{"compound": "TiZrHf2S8", "space_group": "P3m1, trigonal", "method": "r2SCAN+D3(BJ)-ATM", "theoretical largest energy gap near the Fermi level [eV]": 0.699, "theoretical energy gap between occupied and unoccupied states [eV]": 0.699}
{"compound": "AgYCaS3", "space_group": "C2/m, monoclinic", "system": "arsenic-on-sulfur substitution (next to 4 Ag and 2 Y), 1/18 substitution", "method": "hybrid DFT (HSE06)", "theoretical largest energy gap near the Fermi level [eV]": 0.809, "theoretical energy gap between occupied and unoccupied states [eV]": 0.000}
{"compound": "monoclinic wolframite NbScO4", "system": "iridium-on-scandium substitution, 1/8 substitution", "method": "DFT-PBEsol", "remark": "doubtful", "theoretical largest energy gap near the Fermi level [eV]": 1.615, "observed": "undoped NbScO4 (monoclinic wolframite-type, P2/c): band gap 4.8 eV (powder, UV-vis diffuse reflectance)"}
{"compound": "O1-NiO2", "system": "zinc-on-nickel substitution, 16.7% Zn substitution", "method": "HSE06+D3(BJ)", "theoretical largest energy gap near the Fermi level [eV]": 0.919, "theoretical energy gap between occupied and unoccupied states [eV]": 0.912, "total magnetic moment per cell [μB]": 2, "largest local magnetic moment (spin contribution) [μB]": 0.321}
{"compound": "MoO3-II", "space_group": "P21/m, monoclinic", "method": "evGW@r2SCAN", "theoretical largest energy gap near the Fermi level [eV]": 4.112, "theoretical energy gap between occupied and unoccupied states [eV]": 4.112, "observed": "MoO3 (orthorhombic alpha-MoO3, Pnma): band gap 3.2 eV"}
{"compound": "SrLaAgSeTe2", "space_group": "Cmcm", "system": "neutral Se-on-Te antisite, 36-atom cell", "method": "DFT-PBEsol", "theoretical largest energy gap near the Fermi level [eV]": 1.018, "theoretical energy gap between occupied and unoccupied states [eV]": 1.018}
{"compound": "Ag2AlBS4", "space_group": "I-4", "method": "hybrid DFT (HSE06)", "theoretical largest energy gap near the Fermi level [eV]": 3.211, "theoretical energy gap between occupied and unoccupied states [eV]": 3.211}
{"compound": "CdBa2H6", "space_group": "I4/mmm, tetragonal", "system": "zinc-on-cadmium substitution, 1/5 substitution", "method": "hybrid DFT (HSE06)", "theoretical largest energy gap near the Fermi level [eV]": 2.432, "theoretical energy gap between occupied and unoccupied states [eV]": 2.432}
{"compound": "Ga3In4N7", "space_group": "Cm, monoclinic", "system": "arsenic-on-nitrogen substitution (site 6 of 7), 1/21 substitution", "method": "PBE0+SOC", "theoretical largest energy gap near the Fermi level [eV]": 1.000, "theoretical energy gap between occupied and unoccupied states [eV]": 1.000}
{"compound": "Al5P3Sb2", "space_group": "Imm2, orthorhombic", "system": "neutral aluminum on the phosphorus site (site 2 of 2), simulation box of 50 atoms", "method": "DD-r2SCANH", "theoretical largest energy gap near the Fermi level [eV]": 0.329, "largest local magnetic moment (spin contribution) [μB]": 0.156}
{"compound": "AlBN2", "space_group": "R3m", "method": "DFT (r2SCAN)", "theoretical largest energy gap near the Fermi level [eV]": 3.781, "theoretical energy gap between occupied and unoccupied states [eV]": 3.781}
{"compound": "Na3POS3", "space_group": "Cmc21, orthorhombic", "method": "PBE0-1/3", "theoretical largest energy gap near the Fermi level [eV]": 5.438, "theoretical energy gap between occupied and unoccupied states [eV]": 5.438}